| formula | space group | case | lab value | method | remark | result |
|---|---|---|---|---|---|---|
| orthorhombic CrMoN2 | No. 25 | (001) plane strained biaxially by -1% | - | PET-OMat-S (machine-learned potential) | - | strain energy 3.875 meV atom⁻¹; average in-plane normal stress (+ tensile, − compressive) -6.742 GPa |
| gamma-gallium selenide | No. 160 | (0001) plane strained biaxially by +1.2% | - | PET-OMAD-S+D3(BJ) (machine-learned potential) | - | strain energy 2.281 meV atom⁻¹; average in-plane normal stress (+ tensile, − compressive) 1.323 GPa |
| rhombohedral CaLu2CrO6 | No. 148 | at the lattice parameters of CaLa2CrO6 | - | LAK | - | maximum local spin moment 2.093 Bohr magnetons |
| karrooite (magnesium dititanate) | - | (001) plane strained biaxially by +1% | - | GGA-PBE | - | longest Mg–neighbour distance in the first coordination sphere 2.219 angstrom; εzz (z normal to the (001) plane) -0.760 % |
| cubic PbBiO3 | No. 221 | - | - | SevenNet-l3i5 (machine-learned potential) | - | cell volume per atom 16.7 Å^3/atom |
| orthorhombic TiVO4 | No. 47 | - | - | GGA-PBEsol | - | magnetic moment 0.17 μB per atom |
| orthorhombic magnesium silicon arsenide (MgSiAs2) | No. 33 | at the lattice parameters of MgSiP2 | - | r2SCAN+D4 | - | hole effective mass (harmonic mean over directions) 0.379 m_0 |
| tetragonal ordered Hf0.25Zr0.75O2 | No. 115 | +1% axial strain in the [110] direction | - | GGA-PBEsol | - | cell parameter a 3.591 angstrom; c-axis lattice parameter 10.32 angstrom; calculated density 7.241 g/cm^3; mean NN distance 2.075 angstrom; smallest first-neighbour distance of zirconium 2.078 angstrom; longest Zr–neighbour distance in the first coordination sphere 2.078 angstrom |
| rhombohedral TiIrO3 | No. 146 | - | - | LDA | - | near-Fermi-level density of states (DOS, window half-width ≈ 0.2 eV) 0.960 states/eV per atom; maximum local spin moment 0.000 Bohr magnetons |
| tetragonal Mn2OSe | No. 115 | (001) plane strained biaxially by -1% | - | PET-OMat-S (machine-learned potential) | - | cell volume per atom 19.5 Å^3/atom |
| hexagonal WReS4 | No. 187 | - | - | MS2 | doubtful: it includes the strain energy of another functional's geometry | ΔEf -0.51 eV atom⁻¹ |
| double perovskite BYNO | - | (111) plane strained biaxially by +1% | unstrained Ba2YNbO6 (Fm-3m): highest zone-centre phonon = 806 cm⁻¹ (powder, Raman) | GGA-PBE | without LO-TO splitting | highest Γ-point phonon frequency 762 cm^-1 |
| W2O3Se3 | Cmm2 | - | - | PBE+D3(BJ) | - | cell parameter a 7.073 angstrom; cell length b 9.462 angstrom; c-axis lattice parameter 6.074 angstrom; calculated density 5.331 g/cm^3; mean NN distance 2.036 angstrom; longest O–neighbour distance in the first coordination sphere 1.903 angstrom |
| cubic Rb3MoI6 | No. 225 | 15 GPa | - | r2SCAN+rVV10 | - | maximum local spin moment 2.351 Bohr magnetons |
| orthorhombic MgCuZn | No. 74 | +2% axial strain in the [100] direction | - | GGA-PBEsol | - | cell volume per atom 14.9 Å^3/atom |
| rhombohedral SrLa2TiO6 | No. 155 | - | - | BLYP | - | average electron effective mass 1.17 m_0 |